- Nb5GeSb2 [I4/mcm], (211) surface plane: r2SCAN+rVV10 surface energy 1.9 J/m^2
- LaIr2B2 [Fddd]: DFT (r2SCAN) mass density 11.81 g/cm^3, formation energy with respect to competing phases -63 meV/atom, E_coh per atom 6.96 eV atom⁻¹, D(EF) 0.40 per eV per atom
- Ag2ZnSnTe2S2 [Fmm2]: HSEsol theoretical Eg 0.2 eV
- Au3InO6 [C2/m]: DFT (r2SCAN) elastic shear modulus 41 GPa, Young's modulus 110 GPa
- K2Li2SrBi2 [R-3m]: HSE06+D3 volume per atom 30 A^3/atom
- Zr4S5 [C2/m]: DFT (r2SCAN) transparency bandwidth above the lowest plasmon energy 0.00 eV, energy width of the hyperbolic regime 0.39 eV, CIE 1976 a,b chroma 17, CIE L* 85, a* (redness/greenness) -4, b* color value (+ yellow, − blue) 17
- Ba3Sn2S3 [I4/mmm]: r2SCAN+rVV10 E_f -1.6 eV atom⁻¹
- AgCuB2Se4 [P2221]: DFT (r2SCAN) κL along a at 300 K (BTE, r2SCAN) 0.94 W/m-K, r2SCAN lattice thermal conductivity κL in the b direction at 300 K from the phonon Boltzmann equation 0.90 W/m-K, κph ∥ c (300 K, BTE, r2SCAN) 1.02 W/m-K, phonon mean free path at which the normalized cumulative κL reaches 0.5 (BTE with r2SCAN, T = 300 K) 14.5 nm, direction-averaged phonon thermal conductivity of the isotopically pure crystal at 300 K from the Boltzmann transport equation with r2SCAN 0.98 W/m-K, four-phonon (4ph) share of scattering among the phonons responsible for heat transport at 300 K from the Peierls–Boltzmann equation in r2SCAN 18.2 %
- Tl2In4GeSe8 [P4]: r2SCAN+rVV10 volume per atom 27 A^3/atom
- Ca2GeSe3 [Cm], (100) surface plane: r2SCAN+rVV10 surface energy 0.6 J/m^2
- GeSi3C4 [I-42m]: DFT (r2SCAN) net spin moment 0.0 μB per atom
- TiCo4Be3 [P4/mmm], spin-orbit: if heavy: phonons alone in r2SCAN, at 300 K phonon contribution to the electrical resistivity at 300 K at the r2SCAN level, with any spin-orbit coupling (SOC) correction included 9.53 μΩ·cm, electron λ_mfp (300 K, r2SCAN, any SOC correction applied) 13.2 nm
- LaSc2O4 [Cmcm]: DFT (r2SCAN) E_f -3.6 eV atom⁻¹
- LiPtGa [P63/mmc], (10-12) surface plane: DFT (r2SCAN) surface energy 1.0 J/m^2
- MnOs2Al3Ge2 [P4/mmm], (001) surface plane: DFT (r2SCAN) surface energy 1.4 J/m^2
- wurtzite magnesium sulfide: DFT (r2SCAN) volume per atom 23 A^3/atom [expt.: MgS (Fm-3m): volume = 17.61 Å³/atom (diffraction)]
- Rb2NaIn3Te6 [Ibam]: r2SCAN+rVV10 net spin moment 0.0 μB per atom
- Li2BaSiSe4 [I-42m]: hybrid DFT (HSE06) theoretical direct gap Eg^dir 2.81 eV [expt.: band gap = 2.47 eV (tetragonal)]
- Ti7TaC8 [Fm-3m]: DFT (r2SCAN) volume per atom 10 A^3/atom
- Ca5MgZn8O2N8 [R-3m]: DFT (r2SCAN) volume per atom 12 A^3/atom
- KAlTe2 [I-42d]: r2SCAN+rVV10 net spin moment 0.0 μB per atom
- CaTi2O4 [Cmcm]: Boltzmann equation in the hybrid HSE06 relative coherence contribution to the lattice thermal conductivity at 300 K (BTE, HSE06) 3.95 %, mean ratio of phonon linewidth to phonon frequency at 300 K from the Boltzmann equation with HSE06 force constants 1.45 %
- ZrPd2Pt [P4/mmm]: DFT (r2SCAN) E_f -0.9 eV atom⁻¹
- Ca2Ti3O8 [C2/m]: hybrid DFT (HSE06) theoretical direct gap Eg^dir 4.69 eV, mass density 3.67 g/cm^3, formation energy with respect to competing phases -5 meV/atom
- MgGa2GeN4 [I-42m], temperature: 300: DFT (r2SCAN) largest eigenvalue of κ_lat (r2SCAN, phonon BTE, T = 300 K) 91.74 W/m-K, direction-averaged phonon thermal conductivity of the isotopically pure crystal at 300 K from the Boltzmann transport equation with r2SCAN 99.40 W/m-K, four-phonon (4ph) share of scattering among the phonons responsible for heat transport at 300 K from the Peierls–Boltzmann equation in r2SCAN 2.3 %, phonon mean free path at which the normalized cumulative κL reaches 0.5 (BTE with r2SCAN, T = 300 K) 323.9 nm, κL along a at 300 K (BTE, r2SCAN) 91.16 W/m-K, r2SCAN lattice thermal conductivity κL in the b direction at 300 K from the phonon Boltzmann equation 91.16 W/m-K
- B3O2F5 [P21]: hybrid DFT (HSE06) theoretical direct gap Eg^dir 10.89 eV
- LiZn5N4 [P-42m]: DFT (r2SCAN) K0 129 GPa
- MnFeAs2 [C2/m]: DFT (r2SCAN) maximum magnetic moment on an individual atom 3.64 Bohr magnetons, magnetisation μ0M 1.06 T, absolute value of the spin polarization at EF 27 %, FM stabilisation energy against the most favourable competing order 9 meV per magnetic atom
- α-manganese selenide: r2SCAN+U volume per atom 20 A^3/atom [expt.: volume = 20.66 Å³/atom (diffraction)]
- Ag2InGaO4 [P-3m1]: DFT (r2SCAN) κL along a at 300 K (BTE, r2SCAN) 11.43 W/m-K, r2SCAN lattice thermal conductivity κL in the b direction at 300 K from the phonon Boltzmann equation 11.43 W/m-K, κph ∥ c (300 K, BTE, r2SCAN) 17.82 W/m-K, phonon mean free path at which the normalized cumulative κL reaches 0.5 (BTE with r2SCAN, T = 300 K) 50.0 nm, direction-averaged phonon thermal conductivity of the isotopically pure crystal at 300 K from the Boltzmann transport equation with r2SCAN 13.66 W/m-K, four-phonon (4ph) share of scattering among the phonons responsible for heat transport at 300 K from the Peierls–Boltzmann equation in r2SCAN 12.7 %
- lithium chromium oxide [Fd-3m]: r2SCAN+U maximum magnetic moment on an individual atom 2.41 Bohr magnetons, magnetisation μ0M 0.00 T, FM stabilisation energy against the most favourable competing order -45 meV per magnetic atom [expt.: LiCrO2 (R-3m): ordered moment = 2.68 μB (for Cr, neutron diffraction)]
- Zr2O [P-31m]: DFT (r2SCAN) ρel-ph (T = 300 K, lowest-resistivity direction) 26.88 μΩ·cm, maximum-to-minimum directional resistivity ratio 2.59, Ziman resistivity ρe-ph at T = 77 K (r²SCAN) 5.94 μΩ·cm, temperature coefficient of the phonon-limited resistivity at 300 K in r2SCAN 0.381 % per K, Drude momentum relaxation time at T = 300 K calculated with r²SCAN 16.7 fs, unscreened plasma frequency ωp from the r²SCAN functional 2.54 eV